First-principles data

At the PBE level, HfVSiGe (space group Pmm2, No. 25) (ε_biax = +2.4% in the (001) plane) shows an average volume per atom of 17 A^3/atom.
According to WC, Ni₃Ag₃Sn₂ (space group Pm, No. 6) (ε_biax = +1.2% in the (001) plane) has an average volume per atom of 16 A^3/atom.
According to PET-OMat-S (machine-learned potential), PbSi₂ (space group C2/m, No. 12) (ε_biax = +0.8% in the (001) plane) has an average volume per atom of 27 A^3/atom.
According to PBEsol, MoAl₅ (space group P6₃22, No. 182) (under uniaxial strain of +1% in the [0001] direction) has an average volume per atom of 15 A^3/atom. Measurements on unstrained MoAl5 (P6322) find a volume of 15.43 Å³/atom (diffraction).
According to GFN1-xTB (tight binding), ordered In₀.₆Ga₀.₄P₀.₄As₀.₆ (space group R3m, No. 160) (pressurized to 2 GPa) has an average volume per atom of 25 A^3/atom.
According to CHGNet 0.3.0 (machine-learned potential), Na2FBr (space group Pmmn) (-2.4% biaxial strain in the (100) plane) has an average volume per atom of 20 A^3/atom.
According to PBEsol, Cu₂IrGa (space group Fm3̄m, No. 225) has an average volume per atom of 13 A^3/atom.
At the PBE+D3(BJ) level, Bi₂OSI₂ (space group P4̄m2, No. 115) shows an average volume per atom of 27 A^3/atom.